Formula  Space group  System  experiment  Theory  Remark  Result
pyroxene MnNaGe2O6  -  -  ordered moment 1.92 μB (for Mn, 3 K, neutron powder diffraction)  r²SCAN  -  largest spin moment on one atom 3.770 μB
tetragonal CrCs3F7  #127  -  -  PBE+U  -  largest spin moment on one atom 2.000 μB
T′-praseodymium cuprate  #139  -0.5% biaxial strain in the (001) plane  unstrained Pr2CuO4 (I4/mmm): volume 13.69 Å³/atom (diffraction)  MACE-MPA-0 (machine-learned potential)  -  volume 14 Å³ per atom
tetragonal In4La3Cl  #140  -  -  GGA-PBEsol  -  lattice constant a 8.623 Å; lattice constant c 11.64 Å; density 6.993 g/cm³; mean distance to the nearest neighbour 2.977 Å; shortest distance from Cl to its first shell of neighbours 2.910 Å; longest distance from Cl to its first shell of neighbours 3.240 Å
orthorhombic Al8YCa  #65  +2.4% uniaxial strain along [010]  -  PET-OMAD-S (machine-learned potential)  -  volume 20 Å³ per atom
cubic AlRuLa2O6  #225  -  -  SCAN  doubtful: it includes the strain energy of another functional's geometry  energy of formation -3.0 eV per atom
orthorhombic GeSi2  #44  +0.8% biaxial strain in the (001) plane  -  r²SCAN  -  calculated smallest direct gap 1.263 eV
W3S4Se2  -  sheet  -  GGA-PBEsol  doubtful  electron affinity 3.4 eV
hexagonal WNbS4  #187  -  -  rev-vdW-DF2  -  density of states within about 0.2 eV of the Fermi level 0.434 states/eV per atom
molybdenum trioxide (MoO3)  -  sheet  -  GGA-PBEsol  -  lattice constant a 3.672 Å; lattice constant b 3.853 Å; mean distance to the nearest neighbour 1.760 Å; height between the outermost atoms 6.276 Å; shortest distance from Mo to its first shell of neighbours 1.672 Å
trigonal SnTiS4  #156  -2.25% uniaxial strain along [11-20]  -  PBE+D3(BJ)  -  lattice constant a 3.523 Å; lattice constant c 11.54 Å; density 4.005 g/cm³; mean distance to the nearest neighbour 2.481 Å; shortest distance from Sn to its first shell of neighbours 2.530 Å; longest distance from Sn to its first shell of neighbours 2.552 Å
2H-WSSe  -  +2% biaxial strain in the (0001) plane  -  r2SCAN+D3(BJ)  -  volume 20 Å³ per atom
wurtzite BP  P63mc  +1% biaxial strain in the (0001) plane, other dimensions held  -  RPBE  -  hole mass (harmonic mean over directions) 0.359 m_e
Ca2SnPbO6  P4/mmm  -  -  GGA-PBEsol  doubtful  density of states within about 0.2 eV of the Fermi level 0.016 states/eV per atom
orthorhombic Pt6CoMn  #25  -  -  GGA-PBEsol  -  density of states within about 0.2 eV of the Fermi level 1.305 states/eV per atom; spin polarisation near the Fermi level -9.58 %; largest spin moment on one atom 3.557 μB
tetragonal Zr2Pb3Te7  #139  -  -  GGA-PBEsol  -  volume 33 Å³ per atom